Simulation summary

- UReB3 (P63/mmc), Hf substituting for U, 1 in 6: r²SCAN ΔE_sub -0.02 eV
- Rb6AsBi (P-6m2): PBEsol formation enthalpy -0.30 eV/atom
- Ni8Te (I4/mmm), (001) surface, 7.2 Å film: PBEsol density of states within about 0.2 eV of the Fermi energy 1.509 states/eV per atom, spin polarization around the Fermi energy -57.04 %, maximum atom-resolved spin moment 0.457 Bohr magnetons
- orthorhombic Pt₃In₂Sb(010) surface (Cmcm, orthorhombic), t_film = 10.6 Å: HSE06 (remark: doubtful) density of states within about 0.2 eV of the Fermi energy 0.403 states/eV per atom
- orthorhombic FeCo₂B(010) surface (Pnma, orthorhombic), t_film = 16.3 Å: HSE06 (remark: doubtful: it includes the strain energy of another functional's geometry) surface energy γ 2.29 J/m2
- monoclinic Mg₂Cd₂ZnS₅(010) surface (Cm, monoclinic), t_film = 6.0 Å: r²SCAN surface energy γ 0.58 J/m2
- trigonal InGa₂AsSb₂ (P3m1, trigonal): r²SCAN a 4.315 Å, c 21.43 Å
- cubic Y₂ZnAl (Fm3̄m, cubic), Mg-for-Zn substitution (Mg_Zn), 1 in every 8 substituted: PET-OMat-S (machine-learned potential) ΔE_sub 0.37 eV
- rhombohedral Mg₈ScPt₆(112̄0) surface (R3̄, rhombohedral), t_film = 7.7 Å: HSE06 (remark: doubtful: it includes the strain energy of another functional's geometry) surface energy γ 1.32 J/m2
- rutile stannic oxide(101) surface, t_film = 8.0 Å: LDA IP 7.28 eV; vs measured: SnO2 (rutile, P42/mnm): ionisation energy 8.5 eV
- monoclinic Y₂Au₂ZnHg₂ (Cm, monoclinic): PET-MAD-S 1.6 (machine-learned potential) formation enthalpy -0.60 eV/atom
- monoclinic calcium metavanadate (C2/m, monoclinic), Pb-for-vanadium substitution (Pb_V), 1 in every 6 substituted: LAK total spin moment ms of the cell 1 Bohr magnetons, maximum atom-resolved spin moment 0.779 Bohr magnetons
- FeMoO4Cl (P4/nmm), sheet, 2 layers: TASK (remark: not the ground state) IP 8.83 eV
- Na2ZrCl6 (R-3), sheet, 4 layers: r2SCAN+D3(BJ) IP 8.37 eV
- trigonal Sr₅Nb₄O₁₅ (P3̄m1, trigonal): PET-OMAD-S (machine-learned potential) incompressibility 124 GPa
- tetragonal Y₂PdGe₂(100) surface (P4/mbm, tetragonal), t_film = 10.1 Å: r2SCAN+SOC density of states within about 0.2 eV of the Fermi energy 0.540 states/eV per atom